r²SCAN gives Ti₂Ga intermetallic (space group P6₃/mmc, #194) a formation energy of -0.46 eV per atom. Experiment gives it a formation enthalpy of -117 kJ/mol (give or take 0.015, by high-temperature direct synthesis calorimetry). revPBE+D3 predicts that chalcopyrite silver gallium ditelluride has a formation energy of -0.15 eV per atom. Experiment gives AgGaTe2 (I-42d) a formation enthalpy of -0.3633 eV/atom. r2SCAN+rVV10, corrected for spin-orbit coupling predicts that Na2Te (space group Fm-3m) has a formation energy of -1.10 eV per atom. Experiment gives it a formation enthalpy of -343.2 kJ/mol. r2SCANh predicts that TbVO4 (space group I41/amd) has a formation energy of -3.32 eV per atom. PET-OMATPES (a learned potential that was trained on r2SCAN), at its own relaxed structure and not DFT's gives Pt2B (space group P63/mmc) a formation energy of -0.20 eV per atom. rev-vdW-DF2 gives FeAl (space group Pm-3m) a formation energy of -0.34 eV per atom. When it is measured, the formation enthalpy is -50 kJ/mol (B2). HSE06, corrected for spin-orbit coupling gives cubic Laves phase HfV₂ a formation energy of -0.12 eV per atom. BEEF-vdW gives cubic strontium metagermanate a formation energy of -2.18 eV per atom. BLYP gives CeNi₂Al₃ intermetallic (space group P6/mmm, #191) a formation energy of -0.65 eV per atom. optB86b-vdW gives kesterite-type CZGeS a formation energy of -0.49 eV per atom. PBE0 gives zircon-type yttrium vanadate a formation energy of -3.18 eV per atom. r²SCAN gives zirconium(III) iodide (space group Pmmn, #59) a formation energy of -1.14 eV per atom. As measured, ZrI3 (phase not stated) has a formation enthalpy of -397.48 kJ/mol (298 K). r²SCAN predicts that YCd₄O(BO₃)₃ (space group Cm, #8) has a formation energy of -2.25 eV per atom. SCAN predicts that orthorhombic strontium hafnium oxide (space group Pnma, #62) has a formation energy of -3.64 eV per atom. In experiments on it, the formation enthalpy is -1784 kJ/mol, or -3.697 eV/atom (298 K, Kubaschewski's thermochemical tables). r²SCAN predicts that tetragonal CsAuCl3 perovskite (space group I4/mmm) has a formation energy of -1.27 eV per atom. MS2 predicts that magnesium chromite (space group Cmcm, #63) has a formation energy of -2.45 eV per atom. Measurements on MgCr2O4 (spinel, Fd-3m) find a formation enthalpy of -1771.1 kJ/mol (298 K). RPBE predicts that the potassium niobium sulfide K₄Nb₂S₁₁ (space group Pca2₁, #29) has a formation energy of -0.89 eV per atom. BLYP gives rock-salt europium monoselenide a formation energy of -2.09 eV per atom. As measured, it has a formation enthalpy of -392.5 kJ/mol, or -2.034 eV/atom. B3LYP gives zinc-blende cadmium(II) selenide a formation energy of -0.81 eV per atom. Experiment gives CdSe (α, P63mc) a formation enthalpy of -142.3 kJ/mol (298.15 K, third law evaluation, transpiration vapour pressure). HSE06, corrected for spin-orbit coupling predicts that tetragonal triuranium silicide has a formation energy of -0.38 eV per atom. As measured, it has a formation enthalpy of -22 kcal/mol, or -0.239 eV/atom (298 K). vdW-DF2 gives delta-Er2S3 (space group P21/m) a formation energy of -2.25 eV per atom. GGA-PBE gives orthorhombic BaZn₂As₂ a formation energy of -0.69 eV per atom. BLYP gives C40 niobium disilicide (space group P6₂22, #180) a formation energy of -0.21 eV per atom. Measurements on it find a formation enthalpy of -138.1 kJ/mol (hexagonal, 298 K). PET-OMat (a learned potential that was trained on PBE), at its own relaxed structure and not DFT's gives europic fluoride (space group Pnma, #62) a formation energy of -3.54 eV per atom. As measured, it has a formation enthalpy of -1571 kJ/mol (298 K). r2SCAN+rVV10 gives Rb₃Ta₂AsS₁₁ (space group Cc, #9) a formation energy of -1.00 eV per atom. PBE+D3 predicts that rock-salt calcium monosulfide has a formation energy of -2.29 eV per atom. When it is measured, the formation enthalpy is -480 kJ/mol (298 K). GGA-PBEsol predicts that zinc-blende HgSe (space group F-43m) has a formation energy of -0.20 eV per atom. Experiment gives HgSe (F-43m) a formation enthalpy of -57.011 kJ/mol (α, 298 K). GGA-PBEsol gives the thallium niobium sulfide Tl₄Nb₂S₁₁ (space group P1̄, #2) a formation energy of -0.56 eV per atom. GGA-PBE gives LaV₂Al₂₀ intermetallic (space group Fd3̄m, #227) a formation energy of -0.21 eV per atom. r²SCAN gives caesium bismuth bromide (space group P3̄m1, #164) a formation energy of -1.43 eV per atom. r2SCAN+D4 predicts that B2 NiGa (space group Pm-3m) has a formation energy of -0.39 eV per atom. When NiGa (Pm-3m) is measured, the formation enthalpy is -89.81 kJ/mol (powder, 298 K, direct synthesis calorimetry). BEEF-vdW predicts that Ag₇PbP₃S₁₂ (space group P2₁/c, #14) (remark: it relaxed far from the starting structure) has a formation energy of -0.24 eV per atom.